DFT results

Q: What does HSE06@PBE give for ordered Mg₀.₇₅Zn₀.₂₅O [Cmmm] (-3% biaxial strain in the (001) plane)?
A: The computed band gap Eg is 5.59 eV.

Q: What does DFT (PBE) give for LaAlSi [I4₁md] (+1% biaxial strain in the (001) plane)?
A: The computed band gap Eg is 0.00 eV.

Task: estimate the rev-vdW-DF2 result for Ti2WMoS8 [P3m1] (+3.6% shear strain between [1-100] and [11-20]).
Answer: computed band gap Eg 0.00 eV

Q: What does DFT (PBE) give for LaCo₂GeSi [I4mm] (-2.25% biaxial strain in the (110) plane, other dimensions held)?
A: The computed band gap Eg is 0.00 eV.

Q: What does DFT (PBE) give for Ta₃Ru₅B₂ [P4/mbm] (-3.6% uniaxial strain along [110])?
A: The computed band gap Eg is 0.00 eV.

Task: estimate the PBE0 result for MgCdSn₂O₆ [Cm] (-3% uniaxial strain along [100]).
Answer: computed band gap Eg 3.46 eV

Q: What does DFT (LDA) give for Ge₄S₂SeTe [I-4m2] (at 4 GPa)?
A: The computed band gap Eg is 0.00 eV.

Task: estimate the DFT (PBE) result for SnCdO₂ [I4mm].
Answer: computed band gap Eg 0.62 eV

Q: What does HSE06@PBE give for a two-dimensional crystal of cadmium bromide (on the lattice of HgBr2)?
A: The computed band gap Eg is 4.29 eV.

Task: estimate the rSCAN result for WMn [Cmmm].
Answer: computed band gap Eg 0.00 eV

Task: estimate the DFT (r2SCAN) result for RbOs₂O₆ [Fd-3m].
Answer: computed band gap Eg 0.00 eV
When it is measured, the band gap is 0 eV (a metal, no gap).

Q: What does HSEsol give for double perovskite BYNO (on the lattice of Ba2ScNbO6)?
A: The computed band gap Eg is 4.52 eV.
As measured, unstrained Ba2YNbO6 (Fm-3m) has a band gap of 3.8 eV (powder, diffuse reflectance).

Q: What does HSE06@PBE give for a two-dimensional crystal of Sb₂SeTe₂?
A: The computed band gap Eg is 1.13 eV.

Q: What does DFT (PBE) give for ordered Ga₀.₅Al₁.₅O₃ [R32]?
A: The computed band gap Eg is 4.94 eV.
Experimentally, Ga0.5Al1.5O3 (alloy, R-3c) has a band gap of 7.88 eV (film, XPS energy-loss onset).

Task: estimate the GW (G0W0@PBE) result for yttrium tantalate [P-4m2].
Answer: computed band gap Eg 3.67 eV
Measurements on YTaO4 (phase not stated) find an optical gap of 5.1 eV (absorbance spectrum).

Q: What does DFT (PBE) give for Ta3Mo3C4 [P3m1]?
A: The computed band gap Eg is 0.00 eV.